{"formula": "triclinic TaSe₄Cl₆", "sg": "P1̄", "xc": "r²SCAN+rVV10", "effective hole mass at 16 degrees from the direction perpendicular to the a–c plane [m₀]": 4.6, "effective mass of holes at an angle of 15° to [111̄] [m₀]": 6.5, "hole effective mass at 12° from the c axis [m₀]": 9.9}
{"formula": "V2Ni3Rh3", "sg": "Pmmm", "xc": "DFT (r2SCAN)", "Curie temperature [K]": 191, "T_ord (mean field) [K]": 216, "Curie–Weiss temperature [K]": 216, "width of the magnon spectrum [meV]": 264}
{"formula": "Ni2Pd9Zn", "sg": "P4/mmm", "xc": "DFT (r2SCAN)", "ρ × λ (worst axis) [×10⁻¹⁶ Ω m²]": 10.1, "transport spin polarization Pt [%]": 29}
{"formula": "monoclinic FeAs₄", "sg": "C2/m", "case": "free carriers (electrons)", "xc": "HSE06+SOC", "maximum PF/τ at 300 K [×10¹⁰ W/(m K² s)]": 17, "maximum PF/τ at 600 K [×10¹⁰ W/(m K² s)]": 48, "maximum PF/τ at 900 K [×10¹⁰ W/(m K² s)]": 85}
{"formula": "CeCuAsH", "sg": "P-3m1", "xc": "DFT (r2SCAN)", "principal component of the electric field gradient at the copper site [×10²¹ V/m²]": -1.60, "copper electric field gradient (EFG) asymmetry parameter": 0.00, "size of the Cu NMR quadrupolar coupling CQ [MHz]": 8.52, "maximum copper nuclear quadrupole resonance (NQR) frequency [MHz]": 4.26, "principal component of the electric field gradient at the arsenic site [×10²¹ V/m²]": -2.57, "arsenic electric field gradient (EFG) asymmetry parameter": 0.00}
{"formula": "wollastonite-2M (calcium metasilicate)", "case": "interstitial O, Δμ at the growth limit of lowest defect ΔHf", "xc": "r²SCAN with HSE06 band edges", "E_f(q = +2, EF = E_VBM) [eV]": 0.62}
{"formula": "tetragonal SrCu₂O₄", "sg": "I4₁/a", "case": "Cu on the Sr site", "xc": "r²SCAN with HSE06 band edges", "remark": "further charges may be stable", "Ec − ε(-1/0) [eV]": 0.43}
{"formula": "cubic diamond (carbon)", "case": "neutral monovacancy, carbon-rich environment", "xc": "DFT (r2SCAN)", "defect formation energy [eV]": 6.25, "experimental value": "C (graphite, P63/mmc): vacancy formation energy = 7 eV"}
{"formula": "triclinic MnP₂S₈", "sg": "P1̄", "xc": "r²SCAN+rVV10", "computed minimum direct band gap [eV]": 0.75}
{"formula": "rhombohedral IrPtCu₂", "sg": "R3̄m", "xc": "DFT (r2SCAN)", "principal component of the electric field gradient at the iridium site [×10²¹ V/m²]": 5.32, "iridium electric field gradient (EFG) asymmetry parameter": 0.00, "size of the Ir NMR quadrupolar coupling CQ [MHz]": 105, "maximum iridium nuclear quadrupole resonance (NQR) frequency [MHz]": 52.5, "principal component of the electric field gradient at the platinum site [×10²¹ V/m²]": 1.77, "platinum electric field gradient (EFG) asymmetry parameter": 0.00}
{"formula": "monoclinic CsNa₂Be₆(BO₃)₅", "sg": "C2", "case": "temp. 300 K", "xc": "DFT (r2SCAN)", "percentage contribution of four-phonon processes to the scattering of heat-carrying phonons": 11, "tunnelling contribution as a percentage of thermal conductivity": 37}
{"formula": "triclinic PtSi₃P₂", "sg": "P1", "xc": "r²SCAN+SOC", "remark": "The undoped crystal's own electrons and holes change the coefficient by 10 μV/K or more up to 10¹⁹ per cm³ at 900 K, and the second set's often at heavier doping and lower temperature too. Those values hang on the gap, and on giving electrons and holes the same relaxation time. r2SCAN usually makes a gap too narrow. HSE06 gives these bands a gap of 1.00 eV", "σ/τ (undoped, 300 K) [×10¹⁸ per Ω m s]": 2.4e-06}
{"formula": "orthorhombic Sc₃Mn", "sg": "Cmcm", "xc": "r²SCAN+SOC", "orbital magnetic moment of manganese with spins along the a axis [Bohr magnetons]": 0.009, "Mn orbital magnetic moment (spin quantization axis along b) [Bohr magnetons]": 0.010}
{"formula": "α-germanium monotelluride", "sg": "R3m", "xc": "rev-vdW-DF2", "bulk modulus [GPa]": 36, "experimental value": "bulk modulus = 35 GPa (synchrotron powder XRD in a diamond anvil cell)"}
{"formula": "orthorhombic Al₄SnO₇", "sg": "Pmn2₁", "case": "vanadium on the Al site, 4b site (0.24, 0.67, 0.01)", "xc": "r²SCAN with HSE06 band edges", "ε(+1/+2) − Ev [eV]": 1.08, "Ec − ε(+1/+2) [eV]": 3.59, "ε(0/+1) − Ev [eV]": 1.95, "donor ionization energy (0/+1) [eV]": 2.72, "acceptor ionization energy (-1/0) [eV]": 4.33, "Ec − ε(-1/0) [eV]": 0.34}
{"formula": "trigonal dichromium triselenide", "sg": "P3̄1c", "xc": "r²SCAN+SOC", "orbital moment per Se atom (M ∥ c) [Bohr magnetons]": 0.009, "Se orbital moment for magnetization along [1 1̄ 0] [Bohr magnetons]": 0.010}